Fe2VSe3 (space group P21/m) / r2SCAN+rVV10 / formation energy: -0.6 eV per atom
rhodium ditelluride (space group Pa3̄) / r2SCAN+rVV10 / formation energy: -0.5 eV per atom
Ca1 Mg1 Na1 Sb1 Te1 (space group P3m1) / r2SCAN meta-GGA / formation energy: -1.1 eV per atom
LiAl3 (space group I4/mmm) / r2SCAN meta-GGA / formation energy: -0.1 eV per atom
Ba2 O5 Ru1 (space group I4mm) / r2SCAN meta-GGA / formation energy: -2.1 eV per atom
O8 Pb6 Ti1 (space group P2₁) / r2SCAN meta-GGA / formation energy: -1.6 eV per atom
Al2 Au2 Ba2 O5 Sr1 (space group P1) / r2SCAN meta-GGA / formation energy: -2.6 eV per atom
Na2As (space group I4/mcm) / r2SCAN meta-GGA / formation energy: -0.4 eV per atom
tungsten(IV) oxide (space group P6₃/mmc) / r2SCAN+D4 / formation energy: -2.1 eV per atom; vs observed: WO2 (P21/c): formation enthalpy = -589.9 kJ/mol, or -2.038 eV/atom
Mg1 N3 Ti2 (space group P3̄m1) / r2SCAN meta-GGA / formation energy: -1.7 eV per atom
MgZr3N4 (space group Pm-3m) / r2SCAN meta-GGA / formation energy: -1.8 eV per atom
H3 Rh1 (space group R3̄c) / r2SCAN meta-GGA / formation energy: 0.1 eV per atom
Cu2 In2 Pd5 (space group P4/mmm) / r2SCAN meta-GGA / formation energy: -0.4 eV per atom
Se1 Te2 (space group C2/m) / r2SCAN+rVV10 / formation energy: 0.1 eV per atom
P1 Pt1 Ta4 (space group P4/mcc) / r2SCAN meta-GGA / formation energy: -0.6 eV per atom
Al1 Be7 Cu1 (space group I4₁md) / r2SCAN meta-GGA / formation energy: 0.0 eV per atom
orthorhombic Gd₂TiO₅ / r2SCAN meta-GGA / formation energy: -3.7 eV per atom
BaSrAlSbO6 (space group F-43m) / r2SCAN meta-GGA / formation energy: -2.7 eV per atom
Ba1 Co2 Mn2 O8 (space group C2/m) / r2SCAN+U / formation energy: -1.9 eV per atom
La5Mo2O12 (space group C2) / r2SCAN+U / formation energy: -3.3 eV per atom
ordered Zr₁.₅Ti₀.₅BeB₃ (space group P6/mmm) / r2SCAN meta-GGA / formation energy: -0.8 eV per atom
CaIn4Te3 (space group I4/mcm) / HSEsol / formation energy: -0.6 eV per atom
O6 Sc2 W1 (space group Pbcn) / r2SCANh / formation energy: -3.2 eV per atom
Ca5 O15 Ta4 (space group P3̄c1) / r2SCANh / formation energy: -3.3 eV per atom